Computed values

Compound & Space group & System & Functional & Remark & Result & measured \\
\hline
Hf5Fe2Au & I4/mcm & neutral Au vacancy, 32-atom cell, from the pure elements & DFT (PBEsol) & - & formation energy E$_{f}$ 2.71 eV & - \\
ScAg2InO4 & P-3m1 & (10-10) surface, 11.2 Å film & HSE06 hybrid DFT & - & calculated bandgap 2.00 eV & - \\
beta-TaNO(100) slab & - & thickness t = 4.9 Å & HSE06 hybrid DFT & - & conduction band minimum below the vacuum level 5.23 eV & - \\
V4AuCuC2 & P-6m2 & - & HISS & - & N(E) within ~0.4 eV of E$_{F}$ 0.487 states/eV per atom & - \\
Ru$_{2}$Co$_{2}$PtAl$_{5}$ & P4mm & neutral vacancy on the Al sublattice (VAl) (site 1 of 5), 40-atom cell, μ$_{i}$ = μ$_{i}$(pure element) & DFT (PBEsol) & - & formation energy E$_{f}$ 2.65 eV & - \\
CoPd$_{3}$Ni$_{4}$ & C2/m & Fe-for-Co substitution (FeCo), on 1 of 4 sublattice sites & HSE03 & - & maximum atom-resolved spin moment 3.524 Bohr magnetons & - \\
Ti$_{5}$Rh$_{4}$Pt(110) slab & P4/mmm & thickness t = 8.2 Å & HISS & - & vacuum work function 4.34 eV & - \\
ordered In$_{0.75}$Ga$_{0.25}$Sb & C2 & neutral vacancy on the In sublattice (VIn) (site 2 of 2), 24-atom cell, μ$_{i}$ = μ$_{i}$(pure element) & PET-MAD-S 1.6 (machine-learned potential) & - & formation energy E$_{f}$ 0.73 eV & - \\
TiB & Pnma & (110) surface, 8.1 Å film & MVS & - & calculated bandgap 0.00 eV & bulk TiB (Pnma): band gap = 0 eV (a metal, no gap) \\
Y$_{2}$Sc$_{4}$Sn$_{3}$O$_{2}$(101) slab & I4/mmm & thickness t = 8.5 Å & optB88-vdW & - & ionization potential 2.59 eV & - \\
inverse Heusler Mn2RuSn & F-43m & Ge substituting for Sn, 1 in 8 & PBEsol+DMFT & - & maximum long-time d-shell magnetic moment in the paramagnetic phase 3.703 Bohr magnetons; largest equal-time local magnetic moment of any d shell 3.835 Bohr magnetons & - \\
NbIr(001) slab & Pmma & thickness t = 14.5 Å & HISS & - & N(E) within ~0.4 eV of E$_{F}$ 0.698 states/eV per atom & - \\
zinc-blende GaAs & - & substitutional bromine impurity at the arsenic site, 1/27 substitution & r2SCAN+rVV10 & doubtful & substitution energy 1.79 eV & - \\
MgZn$_{2}$S$_{2}$Se & Imm2 & Sb-for-Mg substitution (SbMg), on 1 of 9 sublattice sites & WC & - & total spin moment per cell 0.979 Bohr magnetons; maximum atom-resolved spin moment 0.482 Bohr magnetons & - \\
Si(100) slab & C2/m & H-terminated 12.0 Å slab & HISS & - & calculated smallest direct gap 2.002 eV & bulk Si (Fd-3m): smallest direct gap = 3.29 eV (single crystal, 300 K, low-field Schottky-barrier electroreflectance) \\
RuAsSe & P21/c & (001) surface, 11.3 Å film & HSE06 hybrid DFT & doubtful: it includes the strain energy of another functional's geometry & E$_{surf}$ 1.10 J/m^2 & - \\
Mg$_{3}$Y$_{3}$Cu$_{2}$Ga & P31m & - & r2SCAN meta-GGA & - & N(E) within ~0.4 eV of E$_{F}$ 0.668 states/eV per atom & - \\
anatase TiO2 & I41/amd & (101) surface, 3.5 Å film & SevenNet-l3i5+D3(BJ) (machine-learned potential) & - & E$_{surf}$ 0.65 J/m^2 & TiO2 (anatase, I41/amd): mean surface energy = 0.7 J/m² \\
La$_{2}$PbCl$_{2}$ & P$\bar{3}$m1 & neutral Cl-on-Pb antisite (ClPb), 30-atom cell, μ$_{i}$ = μ$_{i}$(pure element) & r2SCAN+D3(BJ) & - & formation energy E$_{f}$ -0.99 eV & - \\
Ra2ScWO6 & Fm-3m & Ta substituting for W, 1 in 4 & HSE06 hybrid DFT & doubtful: it includes the strain energy of another functional's geometry & substitution energy -3.86 eV & - \\
CaPt2Zn & C2/m & neutral Zn vacancy (site 1 of 2), 36-atom cell, from the pure elements & SevenNet-l3i5 (machine-learned potential) & - & formation energy E$_{f}$ 1.69 eV & - \\
AgF$_{3}$ & Pnma & - & WC & - & N(E) within ~0.4 eV of E$_{F}$ 0.320 states/eV per atom & - \\
MgMo$_{2}$Rh$_{3}$ & P4/mmm & - & r2SCAN meta-GGA & - & volume 14.6 Å³/atom & - \\
TiWNi2Si2 & P21/m & (100) surface, 12.1 Å film & r2SCAN meta-GGA & - & N(E) within ~0.2 eV of E$_{F}$ 0.629 states/eV per atom & - \\